Calculated properties

Ba2BiTaO6 [R-3] | PBE | lattice parameter a 6.148 Å | lattice parameter c 14.85 Å | mass per unit volume 7.796 g/cm3 | mean nearest-neighbour (NN) spacing 2.196 Å
ordered W0.5Mo0.5S2 [P-6m2, hexagonal] | PBE+D3(BJ) | B_0 64 GPa
ordered AlP0.5As0.5 [R3m, rhombohedral], +3% strain applied along the [0001] axis | PBEsol | cell volume per atom 22 Å³/atom
CdSeTe2Zn2 [Cm, monoclinic], -2.4% biaxial strain parallel to (010) | vdW-DF2 | average electron effective mass 0.07 m₀
Co5Ir [Amm2, orthorhombic], pressurized to 6 GPa | SevenNet-0 (machine-learned potential) | cell volume per atom 11 Å³/atom
MgZnSi2N4 [P21], -4.5% uniaxial strain along [001], other dimensions held | PBE | average electron effective mass 0.36 m₀
InGa3P3As [P3m1] | HSE06 | calculated band-gap energy 1.4 eV
CCsNSe [Pnma, orthorhombic] | PBEsol | cell volume per atom 27 Å³/atom
BiClMnS2 [C2/m, monoclinic] | SevenNet-0 (machine-learned potential) | cell volume per atom 23 Å³/atom [experiment: BiClMnS2 (Pnma): volume 22.68 Å³/atom (diffraction)]
ordered Ta0.5Nb0.5N [P-3m1, trigonal] | LDA | calculated band-gap energy 0.0 eV
SiGe [P3m1], +0.75% shear strain between [1-100] and [0001] | PBEsol (remark: doubtful: the gap is so narrow that the bands may be inverted) | directionally averaged hole effective mass (harmonic mean) 0.139 m₀
WMoO6 [P4mm], +1.6% uniaxial strain along [100], other dimensions held | PBE (remark: without LO-TO splitting) | highest phonon wavenumber at q = 0 (without LO–TO splitting) 958 cm⁻¹
3R-TaS2 [R3m] | LDA | B_0 66 GPa
γ'-molybdenum monocarbide [P6_3/mmc, hexagonal] | PBEsol | mass per unit volume 8.749 g/cm3 | mean nearest-neighbour (NN) spacing 2.181 Å | lattice parameter a 2.893 Å | lattice parameter c 11.31 Å | C-site bond length averaged over the 6 nearest neighbours 2.188 Å [experiment: a = 2.932, c = 10.97 Å (γ′, hexagonal, x-ray diffraction); MoC (phase not stated): density 8.88 g/cm³ (X-ray)]
ordered Ga0.75Al0.25N [Pm, monoclinic] | PBEsol | directionally averaged hole effective mass (harmonic mean) 0.575 m₀
LuO8Ta2Y [C2, monoclinic], +1% strain applied along the [010] axis | PBEsol | cell volume per atom 12 Å³/atom
HfMoN2 [P-3m1, trigonal], (10-10) in-plane biaxial strain of -3%, no out-of-plane cell relaxation | PBE (remark: doubtful) | mean magnitude of the group velocity on the Fermi surface 3.454 10⁵ m/s
palladium diselenide [Pa-3, cubic] | TPSS | density of electronic states g(E) within roughly 0.4 eV on either side of the Fermi level 0.570 states/eV per atom
HfO6Pb2Sn [P4/mmm, tetragonal], pressurized to 5 GPa | r2SCAN | cell volume per atom 13 Å³/atom
ordered In0.5Ga0.5S0.125Se0.875 [P3m1, trigonal], (0001) in-plane biaxial strain of +1.5%, no out-of-plane cell relaxation | PBE+D3(BJ) | energy relative to the unstrained structure 3.159 meV atom⁻¹ | mean biaxial stress (tension positive) 1.397 GPa
CoCrCl6, sheet, +4% uniaxial strain along a shortest lattice vector, other dimensions held | LDA | calculated band-gap energy 0.8 eV
Ge2Ni6P [P-62m, hexagonal], +2% biaxial strain parallel to (0001) | WC | density of electronic states g(E) within roughly 0.2 eV on either side of the Fermi level 0.217 states/eV per atom
NbO6PbRu2 [P4/mmm, tetragonal] | rVV10 | N(E_F) 0.752 states/eV per atom | near-E_F spin polarization -22.22 % | largest atomic spin magnetic moment 0.181 μB
GeSbScTe4 [I-4m2, tetragonal], +1.5% uniaxial deformation along [001], cell otherwise fixed | LAK | calculated band-gap energy 0.0 eV